First-principles data

Crystal, Space group, Case, lab value, Method, Calculated smallest direct gap [eV]
KLaHf2O6, P4/mmm, -, -, DFT (PBE), 3.557
CdGaS2Cl, P2/m, -, -, PBE0@PBE, 2.191
LaSiGeTaO8, I-4m2, biaxially strained by +0.75% in the (100) plane, -, HSE06@PBE, 5.055
Sc2InAl2N5, R-3m, -, -, r2SCAN meta-GGA, 2.144
Li2TaNbO6, Amm2, pressure: 10 GPa, -, PBE0@PBE, 6.101
ZrSn4S8Se2, P3m1, +1% biaxial strain in the (0001) plane, -, HSE06@PBE, 1.959
CuIn5Se8, P-42m, -, CuIn5Se8 (P-42m): band gap = 1.32 eV (film), DFT (PBE), 0.154
Li2InGaO4, P-6m2, -, -, HSE03, 3.238